When the lead zirconium niobium oxide Pb3ZrNb2O9 [#99] (-0.8% uniaxial deformation along [001]) is calculated with r2SCAN, the volume is 13.8 Å^3/atom.
When tsumoite (BiTe) (ε_biax = +2.4% in the (0001) plane, all other strains zero) is calculated with PET-OMAD-S+D3(BJ) (machine-learned potential), the total energy per atom referenced to zero strain is 9.859 meV per atom and the average in-plane stress (tensile positive) is 1.911 GPa.
When AgCd [Pm-3m] is calculated with PW91, the volume is 19.3 Å^3/atom. In the lab, it shows a volume of 18.46 Å³/atom (diffraction).
When Na2LiAsO4 [#187] is calculated with revPBE, the ΔEf is -1.12 eV atom⁻¹.
We ran PET-OMat-S (machine-learned potential) on intermetallic TiWAl [#187] (P = 7.5 GPa) and found that its volume is 15.4 Å^3/atom.
We ran r2SCAN on the platinum thallium arsenide Pt5TlAs [#123] and found that its N(E) within ~0.2 eV of EF is 0.178 states/eV per atom.
We ran PET-OMat-S (machine-learned potential) on intermetallic CoAl [#166] ((0001) in-plane biaxial strain of +1%) and found that its volume is 13.1 Å^3/atom.
When the hafnium zirconium oxide HfZrO4 [#65] ((001) in-plane biaxial strain of -1.5%) is calculated with PET-OMat-S (machine-learned potential), the volume is 12.6 Å^3/atom.
When intermetallic Li2Y [#227] (in the Li2Ca lattice) is calculated with LDA, the calculated band gap is 0.00 eV.
When In2O3 [Pbca] (+1.5% shear strain between [100] and [001]) is calculated with PBEsol, the lowest zone-center optical phonon frequency (negative if imaginary) is 58.78 cm⁻¹.
When Bi7AsTe4 [P3m1] is calculated with PBE+D3(BJ), the N(E) within ~0.4 eV of EF is 0.469 states/eV per atom.
When the tungsten sulfide WS2 [#194] is calculated with PBE+D3(BJ), the lowest zone-center optical phonon frequency (negative if imaginary) is 30.18 cm⁻¹, the average ε∞ is 11.61 and the n∞ (orientational average) is 3.407. When WS2 (P63/mmc) is measured, the refractive index is 2.44 (layered, uniaxial, at 1550 nm, along c, spectroscopic ellipsometry). When WS2 (3R, R3m) is measured, the electronic permittivity is 19 (in the basal plane, 298 K, derived from reflectance at 0.83 um).
We ran PBEsol on CoNi2Cu2 [R3m] (at 15 GPa) and found that its net magnetization is 0.42 μB per atom.
When a 2D sheet of GeS (in the GeSe lattice) is calculated with PBEsol, the ionization energy is 5.16 eV.
When the cadmium zinc telluride CdZnTe2 [#122] is calculated with HSE06@PBE, the calculated minimum vertical band gap is 1.517 eV.
When intermetallic IrCuAl2 [#123] (P = 2 GPa) is calculated with PBEsol (remark: without LO-TO splitting), the highest Γ-point phonon frequency is 406 cm⁻¹.